YBiAl2O6 (R32) (on the lattice of LaBiAl2O6) was studied in DFT (r2SCAN), where its theoretical energy gap equals 3.06 eV.

Within revTPSS, ordered InP0.2As0.8 (No. 119) (+3% [110] uniaxial strain) is found to have a theoretical energy gap of 0.00 eV.

Ta6C5 (No. 12) was studied in DFT-PBEsol, where its theoretical energy gap equals 0.00 eV.

Within r2SCAN+rVV10, BN (No. 187) is found to have a theoretical energy gap of 4.89 eV. Experimentally, it has an optical gap of 6.04 eV (deep-UV cryogenic micro-photoluminescence of the exciton).